Calculated properties

Formula; Symmetry; Case; Theory; Ionization energy [eV]; measured
ordered Si0.5Ge0.5(1 0 0) surface; Iba2, #45; hydrogen-terminated film, 6.8 Å thick; r2SCAN meta-GGA; 4.44; -
Al2CS; R3m; (11-20) surface, 3.5 Å film; PBE+D2; 4.89; -
α-HAlO2(0 1 0) surface; -; d_slab = 7.1 Å; DFT-LDA; 6.79; -
ordered Ga0.2Al0.8P0.8As0.2(11-20) surface; R3m, #160; d_slab = 3.9 Å; DFT-LDA; 6.06; -
HfSnO4(1 1 0) surface; C2/m, #12; d_slab = 11.3 Å; GGA-PBEsol; 7.27; -
Mg4I3Br5; -; S substituting for I (site 2 of 3) in a sheet, 11.1% S; DFT-LDA; 6.65; -
Cu2SO4 (dicopper sulfate); Fddd, #70; two-dimensional (2D) nanosheet, 1 layer thick; rVV10; 5.65; -
MgZnSe2; P63mc; (10-10) surface, 3.6 Å film; GGA-PBE; 5.96; -
zinc-blende BP; F-43m; (110) surface, 9.6 Å film; GGA-PBE; 5.58; -
β-gallium monoselenide; P6_3/mmc, #194; two-dimensional (2D) nanosheet, 4 monolayers; r2SCAN+D3(BJ); 5.49; GaSe (P-6m2): ionisation energy = 5.4 eV (ultraviolet photoemission in ultrahigh vacuum)
NaPF6 (sodium hexafluorophosphate); Fm-3m, #225; (0 0 1) surface plane, d_slab = 11.7 Å; PBE0@PBE; 11.65; -
HfO2 (hafnium(IV) oxide); -; (100)-oriented slab, slab thickness of about 10 Å; HSE06@PBE; 8.96; -